First-principles data

r2SCAN+rVV10 run on YGaS (P4/nmm) finished: average volume per atom = 21.2 Å^3/atom
r2SCAN+rVV10 run on Al₂Zn₃Te₆ (R3) finished: average volume per atom = 29.8 Å^3/atom
r2SCAN+rVV10 run on CuTe₂Cl (P2₁/c) finished: average volume per atom = 27.2 Å^3/atom; vs expt.: volume 27.39 Å³/atom (diffraction)
PBEsol run on Ho5Mg3P5S2 (P3m1) finished: theoretical density = 5.88 g/cm3, density of states at the Fermi level = 0.19 per eV per atom
r2SCAN+rVV10 run on V3RhH (Ama2) finished: formation energy = -0.31 eV/atom
r2SCAN run on Bi₅Ni₃S₂ (P-3m1) finished: transport spin polarisation Pt (negative for minority spin) = 0.0 %, smallest principal plasma frequency = 2.24 eV, free-carrier plasma frequency along the direction where it is highest = 4.44 eV, resistivity–mean free path product = 18.3 10⁻¹⁶ Ω m², resistivity times electron mean free path along the axis where the product is smallest = 14.4 10⁻¹⁶ Ω m², ρλ along the worst axis = 39.4 10⁻¹⁶ Ω m²
r2SCAN+rVV10 run on GaTeI (Pnnm) finished: lowest zone-center optical phonon frequency = -9 1/cm, highest Γ-point phonon frequency including LO–TO splitting = 236 1/cm
r2SCAN+rVV10 run on YAsTe (I4/mmm) finished: theoretical density = 6.47 g/cm3, energy above the convex hull of competing phases = 69 meV per atom, crystal binding energy relative to isolated atoms = 4.62 eV/atom, density of states at the Fermi level = 0.28 per eV per atom
r2SCAN run on Ag₇Mg (R-3m) finished: magnetic moment = 0.00 μB per atom
r2SCAN+rVV10 run on CdNa₂SiSe₄ (I-42m) finished: computed electronic band gap = 2.42 eV
r2SCAN run on ScNi2P2 (I4/mmm) finished: average volume per atom = 12.9 Å^3/atom
r2SCAN run on Co2AsTe2 (P63/mmc) finished: superconducting gap variation over the Fermi surface (r2SCAN) = 113 %, r2SCAN superconducting coherence length in the clean limit = 828 nm, defect-free London length λL with the r2SCAN functional = 76 nm, r2SCAN-calculated λ × mean-squared phonon energy = 138 meV², logarithmic moment ω_log of the Eliashberg spectral function at the r2SCAN level = 13.4 meV
HSE06+D3 run on BiBr3 (R-3) finished: average volume per atom = 33.8 Å^3/atom; vs expt.: BiBr3 (C2/m): volume 36.37 Å³/atom (diffraction)
QSGW with the vertex run on K₃B₆O₁₀Br (R3m) finished: fundamental gap from vertex-corrected quasiparticle self-consistent GW = 9.27 eV, smallest direct gap in vertex-corrected quasiparticle self-consistent GW = 9.27 eV
anisotropic Eliashberg theory in PBEsol run on TcRe (Pmma) finished: superconducting critical temperature Tc (anisotropic Migdal–Eliashberg) = 7.8 K
PBEsol run on CaRu3B2 (P6/mmm) finished: theoretical density = 7.83 g/cm3, density of states at the Fermi level = 1.00 per eV per atom